| Formula | Symmetry | System | Functional | Remark | Result | measured |
|---|---|---|---|---|---|---|
| rhombohedral Ge9Si | R3m | - | GFN1-xTB (tight binding) | - | lowest q = 0 optical phonon frequency ν_opt (minus sign if imaginary) 38.46 1/cm | - |
| rhombohedral BiAuSSe | R3m | - | r2SCAN+D4 | - | density of electronic states g(E) within roughly 0.2 eV on either side of the Fermi level 0.231 states/eV per atom; mean magnitude of the group velocity on the Fermi surface 4.117 10⁵ m/s | - |
| monoclinic Al4As3Sb | Cm | - | GFN1-xTB (tight binding) | - | lowest q = 0 optical phonon frequency ν_opt (minus sign if imaginary) -27.61 1/cm | - |
| ZrHfTe2Se2 | - | atomically thin sheet | PBE | - | lattice parameter a 3.870 Å; cell parameter along the b axis 6.672 Å; average nearest-neighbor distance ⟨dNN⟩ 2.750 Å; distance between the outermost atomic planes 3.392 Å; minimum first-shell coordination distance d_min of Te 2.912 Å; longest center-to-vertex distance in the Te coordination polyhedron 2.932 Å | - |
| hexagonal Ti3Si3N8 | P-6 | - | RPBE | doubtful: it includes the strain energy of another functional's geometry | E_form -0.9 eV atom⁻¹ | - |
| γ-CuTi | P4/nmm | - | PBE | - | density of electronic states g(E) within roughly 0.2 eV on either side of the Fermi level 0.625 states/eV per atom; mean magnitude of the group velocity on the Fermi surface 3.756 10⁵ m/s | - |
| PX-phase lead(II) titanate | - | -1.5% biaxial strain in the (001) plane | WC | - | calculated smallest valence-to-conduction band gap at the same k-point 2.229 eV | - |
| tetragonal perovskite strontium zirconium trioxide | - | - | WC | doubtful: it includes the strain energy of another functional's geometry | E_form -3.5 eV atom⁻¹ | SrZrO3 (Pnma): formation enthalpy = -422.6 kcal/mol (298 K) |
| orthorhombic Au-Cu-Sn compound AuCuSn8 | C222 | -1% biaxial strain in the (001) plane | SevenNet-l3i5 (machine-learned potential) | - | strain energy per atom 0.953 meV per atom; half-trace of the in-plane stress tensor (compression negative) -0.606 GPa | - |
| orthorhombic Ru2AsS | Pmm2 | at 5 GPa | PBEsol | - | density of electronic states g(E) within roughly 0.2 eV on either side of the Fermi level 0.550 states/eV per atom; mean magnitude of the group velocity on the Fermi surface 3.614 10⁵ m/s | - |
| PbRu2SnO6 | P4/mmm | - | rVV10 | - | spin polarization P close to the Fermi level -8.90 % | - |
| CuTe2Cl | - | sheet | PBEsol | - | lowest q = 0 optical phonon frequency ν_opt (minus sign if imaginary) 43.13 1/cm | - |
| ZnFeCr4S8 | F-43m | - | MACE-MPA-0 (machine-learned potential) | not the ground state | bulk modulus 68 GPa | - |
| orthorhombic strontium hafnium oxide | Cmcm | - | PBEsol | - | E_form -3.5 eV atom⁻¹ | SrHfO3 (monoclinic): formation enthalpy = -1783.6 kJ/mol (298 K) |
| tetragonal sodium manganese antimonide NaMnSb | P4/nmm | +2% uniaxial strain along [110], other dimensions held | PBEsol | - | largest on-site spin moment 3.635 μB; strain energy per atom 1.805 meV per atom; stress along the uniaxial loading direction (positive for tension) 1.188 GPa | unstrained NaMnSb (PbFCl type, P4/nmm): ordered moment = 4.08 μB (for Mn, extrapolated to 0 K) |
| L10 iron palladium | P4/mmm | spins ferromagnetic | LDA | - | net magnetic moment μ 1.6 μB per atom | Fe0.5Pd0.5 (alloy, Fm-3m): saturation moment per atom = 1.604 μB |
| Sb4S3SeTe2 | - | sheet, +4% uniaxial strain along a shortest lattice vector, other dimensions held | PBEsol | doubtful | VBM depth below vacuum 5.4 eV | - |
| tetragonal Cd-Li-Bi compound CdLiBi | P4/nmm | - | r2SCAN | without LO-TO splitting | highest-frequency Γ mode without LO–TO splitting 298 1/cm | - |
| Sn2GeSi | C222 | - | LDA | doubtful: it includes the strain energy of another functional's geometry | E_form 0.2 eV atom⁻¹ | - |
| layered MoLiO2 | R-3m | - | PET-OMAD-S (machine-learned potential) | - | average volume per atom 9 Å^3/atom | - |
| trigonal Ba2NF | P-3m1 | - | GW (G0W0@PBE) | - | calculated smallest valence-to-conduction band gap at the same k-point 2.310 eV | - |
| double perovskite NbLuBa2O6 | - | - | PBE | without LO-TO splitting | highest-frequency Γ mode without LO–TO splitting 769 1/cm | - |
| trigonal ZrSi3C2Ge2 | P3m1 | at 15 GPa | SevenNet-0 (machine-learned potential) | - | average volume per atom 14 Å^3/atom | - |
| monoclinic indium gallium aluminum arsenide In2Ga3AlAs6 | Cm | +1.5% biaxial strain in the (001) plane, other dimensions held | HSE06 | - | calculated smallest valence-to-conduction band gap at the same k-point 0.811 eV | - |
| CaZnF4 | Cmmm | - | SevenNet-l3i5 (machine-learned potential) | - | average volume per atom 14 Å^3/atom | CaZnF4 (I41/a): volume = 13.00 Å³/atom (diffraction) |
| rhombohedral chromium aluminum oxide CrAl3O6 | R3 | at 3 GPa | PBE+U | - | largest on-site spin moment 2.831 μB | - |
| rhombohedral Ir-Co compound IrCo | R-3m | -2.4% biaxial strain in the (11-20) plane | PBEsol | - | density of electronic states g(E) within roughly 0.4 eV on either side of the Fermi level 1.265 states/eV per atom; largest on-site spin moment 1.332 μB; strain energy per atom 29.96 meV per atom; half-trace of the in-plane stress tensor (compression negative) -16.60 GPa | - |
| trigonal Au-Co-In compound Au2CoIn | P3m1 | on the lattice of Au2AgIn | PBE | - | density of electronic states g(E) within roughly 0.2 eV on either side of the Fermi level 0.928 states/eV per atom; mean magnitude of the group velocity on the Fermi surface 2.723 10⁵ m/s; spin polarization P close to the Fermi level -70.44 %; largest on-site spin moment 1.770 μB | - |
| orthorhombic GaB3N2P2 | Pmm2 | - | LDA | - | calculated band gap 0.5 eV | - |
| InGa2AlSb4 | Cm | - | PBEsol | - | E_form -0.1 eV atom⁻¹ | - |
| cubic Mn-Au compound MnAu | Pm-3m | - | CHGNet 0.3.0 (machine-learned potential) | not the ground state | bulk modulus 100 GPa | - |
| Zr5S9Se | P3m1 | - | PBE | doubtful: the gap is so narrow that the bands may be inverted | effective mass of electrons 0.56 m₀ | - |